At the PBEsol level, iron monoxide (space group Fm-3m) (initial structure: rock salt) shows an electronic DOS in a window of about ±0.2 eV centered on the Fermi energy of 0.654 states/eV per atom, an average band velocity magnitude at EF of 3.127 10⁵ m/s, a spin polarisation in the vicinity of the Fermi level of -93.16 % and a largest local magnetic moment (spin contribution) of 3.604 μB. In the lab, it shows an ordered moment of 4.03 μB (for Fe, for the composition Fe₀.₉₉O, at 8 K, by neutron diffraction, on a powder).
At the r2SCAN level, AlBNP (space group P-6m2) (+2% uniaxial strain along [11-20], other dimensions held) shows a theoretical smallest direct gap of 0.631 eV.
According to GLLB-SC, BST 50/50 (space group I4mm) (remark: doubtful) has a harmonic average of the effective mass of holes over crystal directions of 1.383 mₑ.
At the CHGNet 0.3.0 (machine-learned potential) level, NbTaAg2O6 (space group R3) (+0.8% (11-20) biaxial strain) shows a strain energy Es of 0.755 meV atom⁻¹ and an average in-plane stress (tensile positive) of 1.163 GPa.
At the PBE+D3(BJ) level, WMoTe4 (space group P21/m) shows a formation enthalpy of -0.18 eV/atom.
At the PBE level, SiGeC14 (space group Imm2) (under biaxial strain of +1.5% in the (100) plane, other dimensions fixed) shows an average nearest-neighbor distance of 1.615 Å, a smallest first-neighbour distance of silicon of 1.768 Å and a distance from silicon to the furthest atom in its first coordination sphere of 1.824 Å.
At the GFN1-xTB (tight binding) level, rock-salt AgCl (space group Fm-3m) (+1% biaxial strain in the (001) plane, other dimensions held) shows a harmonic average of the effective mass of holes over crystal directions of 0.980 mₑ, a strain energy Es of 1.924 meV atom⁻¹ and an average in-plane stress (tensile positive) of 1.367 GPa.
At the PBE+U level, ReEu3B7 (space group Cmcm) shows a formation enthalpy of -0.10 eV/atom.
At the PET-MAD-S 1.6 (machine-learned potential) level, cubic double perovskite strontium magnesium tungstate (+2.4% (001) biaxial strain) shows a mean atomic volume of 12.8 A^3/atom.
At the PBEsol level, Zr5SiN8 (space group I-4) shows a formation enthalpy of -1.39 eV/atom.
At the PBEsol level, VZrN2 (space group P4/mmm) (under uniaxial strain of +2.25% in the [110] direction) shows a mean atomic volume of 10.5 A^3/atom.
At the r2SCAN level, TaHfN2 (space group Amm2) (under uniaxial strain of +1% in the [001] direction) shows a mean atomic volume of 11.1 A^3/atom.
According to PBEsol, Ni2CoFe (space group Pmma) (-1.6% (001) biaxial strain) has a distance from cobalt to the furthest atom in its first coordination sphere of 2.498 Å and an out-of-plane strain normal to (001) of 1.223 %.
At the WC level, natroxalate (NaCO2) shows a mean atomic volume of 11.9 A^3/atom. In the lab, NaCO2 (P21/c) shows a volume of 11.92 Å³/atom (295 K, diffraction).
According to PBEsol, NiCoF4 (space group Cmmm) (+1.2% (001) biaxial strain) has a total magnetic moment per atom of 0.17 μB/atom.
According to MS2, Au2PbSnTe4 (space group I-4) (remark: doubtful) has an electronic DOS in a window of about ±0.2 eV centered on the Fermi energy of 0.212 states/eV per atom.
According to PBEsol, AgCs2SbF6 (space group Fm-3m) has a mean atomic volume of 19.5 A^3/atom.
According to PET-MAD-S 1.6 (machine-learned potential), NbTi (space group Pmmn) has a mean atomic volume of 17.8 A^3/atom.
According to PBEsol, Ni3Ru3WTi (space group Pmm2) has an electronic DOS in a window of about ±0.2 eV centered on the Fermi energy of 0.962 states/eV per atom.
According to PBE+D3(BJ), AlGaIn2Sb4 (space group P-4m2) has a mean atomic volume of 31.7 A^3/atom.
At the PBE level, MoTiN2 (space group P-3m1) (in the unit cell of HfMoN2) (remark: doubtful) shows an average band velocity magnitude at EF of 3.033 10⁵ m/s.
At the PBE+D3(BJ) level, an atomically thin sheet of BiPS3 shows an ionization energy of 5.57 eV.
At the PBEsol level, AgCuMn2As2 (space group Pmm2) shows a mean atomic volume of 14.9 A^3/atom.
At the GLLB-SC level, paraelectric lithium metaniobate (remark: doubtful) shows a harmonic average of the effective mass of holes over crystal directions of 2.157 mₑ.
At the LDA level, Ga2PBi (space group R3m) (under uniaxial strain of -1% in the [0001] direction) shows an electronic DOS in a window of about ±0.2 eV centered on the Fermi energy of 0.119 states/eV per atom, a strain energy Es of 0.735 meV atom⁻¹ and a uniaxial stress (tension positive) of -1.038 GPa.
According to r²SCAN+rVV10, LiPbN (space group P42/mmc) (at 3 GPa) has an electronic DOS in a window of about ±0.2 eV centered on the Fermi energy of 0.221 states/eV per atom.
According to HSE03, silver tantalate (space group R-3c) has a theoretical band gap of 3.06 eV.
According to TPSS, B2 TiCo (space group Pm-3m) (remark: doubtful) has a spin polarisation in the vicinity of the Fermi level of 67.76 %.
According to PBE+D3(BJ), ReWS2Se2 (space group P3m1) has a density of 8.997 g/cc, an average nearest-neighbor distance of 2.441 Å, a lattice parameter a of 3.185 Å, a unit-cell parameter c of 12.44 Å and an average distance from the W site to its 6 nearest neighbors of 2.468 Å.
At the optB88-vdW level, tetragonal lead titanium oxide (space group P4mm) shows a mean atomic volume of 13.7 A^3/atom. Experiment gives PbTiO3 (P4mm) a volume of 12.66 Å³/atom (90 K, diffraction).
According to HSEsol, SnHf2SiO8 (space group I-4m2) has a theoretical band gap of 5.22 eV.
According to PBE, TaLi2PO6 (space group P4/m) has a density of 5.503 g/cc, an average nearest-neighbor distance of 1.887 Å, a lattice parameter a of 5.023 Å, a unit-cell parameter c of 3.848 Å and an average distance from the P site to its 6 nearest neighbors of 1.758 Å.